Calculated properties

Task: estimate the r²SCAN result for HfBa₂S₂Se₂ (I4/mmm).
Answer: ΔHf -2.21 eV/atom

Q: What does HSE06 give for Cs_Ba (12-fold site) in Nb₂SrBa₃O₉ (P-3m1) (on 1 of 9 sublattice sites) (remark: doubtful: it includes the strain energy of another functional's geometry)?
A: The energy of substitution is 5.83 eV.

Task: estimate the r²SCAN result for a sheet of Hf2VS4Te2.
Answer: work function 5.77 eV

Experiment gives MnSb2O6 (P-31m) a volume of 12.16 Å³/atom (298 K, diffraction).
Task: estimate the SevenNet-l3i5 (machine-learned potential) result for PbSb2O6-type MnSb₂O₆.
Answer: V/N 12.7 Å3/atom

Task: estimate the r²SCAN+rVV10 result for the WNb (010) surface (Cmmm) (6.8 Å thick).
Answer: surface energy σ 3.18 J m-2

Q: What does PBEsol give for Cr₂TiSr₃O₉ (P3m1)?
A: The a is 5.394 Å and the lattice parameter c is 6.610 Å.

Experimentally, undoped GeBi2Te4 (R-3m) has a band gap of 0.18 eV.
Q: What does DD-r²SCANH give for K_Bi in GeBi₂Te₄ (R-3m) (on 1 of 8 sublattice sites)?
A: The computed widest DOS gap near the Fermi level EF is 0.931 eV and the computed E_LUMO − E_HOMO is 0.000 eV.

Experimentally, undoped V2O5 (Pmmn) has a band gap of 2.1 eV.
Task: estimate the B3LYP result for Ge_O (site 5 of 5) in beta-V₂O₅ (on 1 of 20 sublattice sites) (remark: doubtful).
Answer: computed widest DOS gap near the Fermi level EF 1.254 eV

Task: estimate the PBEsol result for Cr_Fe in D019 GaFe₃ (on 1 of 18 sublattice sites) (remark: doubtful).
Answer: a 5.087 Å, lattice parameter c 4.114 Å, ⟨d⟩ from the doped site to its 12 NNs 2.534 Å and lattice volume change on a per-atom basis -0.203 %

Q: What does HSE06 give for neutral V_Co (site 2 of 5) in Co₅RuWNb (Pmm2) (supercell of 32 atoms)?
A: The density of states within about 0.4 eV of the Fermi energy is 0.367 states/eV per atom.

Q: What does r²SCAN give for the Cu₄Mn₃Ge₂ (10-10) surface (P-62m) (6.0 Å thick)?
A: The work function is 4.47 eV.

Task: estimate the vdW-DF-C09 result for neutral Oᵢ in MnTi₂Ba₃O₉ (P-3m1) (supercell of 45 atoms).
Answer: cell spin magnetic moment 9 μB and max. atomic spin moment ms 2.509 μB

Task: estimate the r²SCAN result for the antifluorite Rb₂O (110) surface (14.2 Å thick).
Answer: ionization potential (IP) 2.17 eV

Task: estimate the mTASK result for K_Sr in SrLiBO₃ (P2₁/c) (on 1 of 4 sublattice sites).
Answer: cell spin magnetic moment 1 μB and max. atomic spin moment ms 0.174 μB

Q: What does PET-OMAD-S (machine-learned potential) give for Pb₁₂AuAgBa₂ (I4/mmm)?
A: The bulk elastic modulus is 35 GPa.

Task: estimate the LDA result for Cd_Si in tetragonal YSi₂ (on 1 of 20 sublattice sites) (remark: doubtful: it includes the strain energy of another functional's geometry).
Answer: energy of substitution 0.24 eV